Calculated properties

RPBE run on Ca₁₀Ge₁₆B₆O₅₁ (Pba2, orthorhombic) finished: a = 15.462 Å, b-axis lattice constant = 26.988 Å, length of lattice vector c = 4.829 Å
optB88-vdW run on wurtzite CuH finished: elastic stiffness constant C33 = 148 GPa, elastic stiffness constant C44 = 31.6 GPa, elastic stiffness constant C66 = 31.8 GPa
revPBE run on gray antimony (Sb) finished: a = 4.392 Å, length of lattice vector c = 11.822 Å; vs experimental value: a = 4.307, c = 11.273 Å (rhombohedral, hexagonal axes)
mTASK run on LiH (Fm3̄m, cubic), on the r2SCAN structure finished: calculated min. direct gap = 8.50 eV
HSE06+D3 run on orthorhombic perovskite NdGaO₃ finished: a = 5.472 Å, b-axis lattice constant = 7.647 Å, length of lattice vector c = 5.383 Å; vs experimental value: a = 5.498 Å (295 K, X-ray Bond method, on the paper's own axes)
optB86b-vdW run on B2 CsI finished: frequency of the q = 0 transverse optical mode = 64.2 cm⁻¹; vs experimental value: zone-centre TO phonon 62 cm⁻¹ (infrared reflectivity oscillator fit)
r²SCAN+rVV10 run on auricupride (Cu₃Au) finished: compression modulus = 171 GPa; vs experimental value: bulk modulus 152 GPa
HISS run on orthorhombic SiP, on the r2SCAN+rVV10 structure finished: calculated min. direct gap = 2.29 eV; vs experimental value: band gap 1.71 eV
HSE run on karrooite (MgTi₂O₅) (Cmcm, orthorhombic) finished: elastic stiffness constant C33 = 276 GPa, elastic stiffness constant C44 = 83.6 GPa, elastic stiffness constant C66 = 57.4 GPa
revPBE+D3 run on chalcopyrite CuInTe₂ finished: a = 6.173 Å, length of lattice vector c = 12.369 Å; vs experimental value: a = 6.179, c = 12.36 Å (tetragonal)
r²SCAN run on Tl₂Hg₃Se₄ (C2/c, monoclinic) finished: ΔE_f = -0.35 eV per atom
B3LYP run on rock-salt KI finished: compression modulus = 10 GPa; vs experimental value: bulk modulus 11.7 GPa
r²SCAN's gap plus its shift to 300 K, by r²SCAN's harmonic phonons, and in part a learned potential's expansion of a structure that it relaxed and DFT didn't run on KCu₄AsS₄ (P2₁, monoclinic), on the r2SCAN structure finished: calculated electronic band gap = 1.28 eV
B3LYP run on Pd2HfIn (Fm-3m) finished: magnetization M = 0.00 μ_B/atom
vdW-DF-cx run on tolbachite (CuCl₂) finished: mean atomic volume = 21.5 Å³/atom; vs experimental value: volume 21.92 Å³/atom (diffraction)
GGA-PBE run on RhGa₃ (P4₂/mnm, tetragonal) finished: a = 6.548 Å, length of lattice vector c = 6.675 Å; vs experimental value: a = 6.481, c = 6.527 Å (powder XRD)
MS2 run on chalcopyrite CuGaS₂ (I4̄2d, tetragonal) finished: ΔE_f = -0.55 eV per atom
optB86b-vdW run on Sr₂SnS₃F₂ (Pnma, orthorhombic) finished: calculated electronic band gap = 1.96 eV; vs experimental value: Sr2SnS3F2 (orthorhombic): band gap 3.06 eV
vdW-DF3-opt2 run on tetragonal CsO₂ finished: a = 4.329 Å, length of lattice vector c = 7.215 Å; vs experimental value: a = 4.469, c = 7.324 Å (295 K, synchrotron X-ray powder diffraction)
LDA run on FeBr2 (P-3m1) (remark: in its own antiferromagnetic order) finished: magnetization M = 0.00 μ_B/atom; vs experimental value: saturation moment per atom 1.416 μB (in a saturating field, 4.2 K, magnetization above the metamagnetic transition at 3.15 T)
r²SCAN run on matlockite-type BaClF finished: cohesion energy = 5.02 eV per atom
vdW-DF2 run on Tl₂Te₃ (Cc, monoclinic) finished: mean atomic volume = 42.1 Å³/atom; vs experimental value: volume 32.91 Å³/atom (diffraction)
r²SCAN+U run on UO2 (Fm-3m) finished: orientation-averaged shear modulus G = 86.7 GPa, E_iso = 228 GPa, orientation-averaged Poisson's ratio = 0.314, elastic stiffness constant C11 = 379 GPa, elastic stiffness constant C12 = 117 GPa, elastic stiffness constant C13 = 117 GPa; vs experimental value: shear modulus 87.5 GPa (single crystal, 298 K, Voigt-Reuss-Hill average of ultrasonic single-crystal constants), Young's modulus 230 GPa (ceramic), Poisson's ratio 0.316 (single crystal, 298 K, Voigt-Reuss-Hill average of ultrasonic single-crystal constants), C11 389.3 GPa (298 K), C12 116 GPa (fluorite, single crystal, 298 K)
RPBE run on Li2EuGeS4 (I-42m) finished: spin magnetic moment μ_S on the europium atom = 6.86 Bohr magnetons
OFR2 run on BiSeI (Pnma, orthorhombic) finished: ΔE_f = -0.45 eV per atom; vs experimental value: formation enthalpy -103 kJ/mol (at 298 K, by electromotive force measurements)
vdW-DF-cx run on perovskite KNiF3 (Pm-3m) (remark: in its own antiferromagnetic order) finished: magnetization M = 0.00 μ_B/atom
revPBE run on half-Heusler NbFeSb finished: mean atomic volume = 17.9 Å³/atom
revPBE+D3 run on cubic ZrW₂O₈ (P2₁3, cubic) (remark: D3 may have made this false) finished: compression modulus = 85 GPa; vs experimental value: bulk modulus 104.3 GPa (0 K, resonant ultrasound)
GGA-PBEsol run on orthorhombic GeS₂ (Fdd2, orthorhombic) finished: mean atomic volume = 26.1 Å³/atom; vs experimental value: volume 24.82 Å³/atom (diffraction)
MS2 run on AgAsSe₂ (R3̄m, rhombohedral) finished: a = 3.868 Å, length of lattice vector c = 19.269 Å; vs experimental value: a = 3.915, c = 20.376 Å (diffraction)
r²SCAN run on 3R-InSe finished: a = 4.044 Å, length of lattice vector c = 26.068 Å; vs experimental value: a = 4, c = 24.946 Å (γ-3R, single crystal)
GGA-PBEsol run on zircon-type DyVO₄ finished: mean atomic volume = 13.1 Å³/atom; vs experimental value: volume 13.42 Å³/atom (diffraction)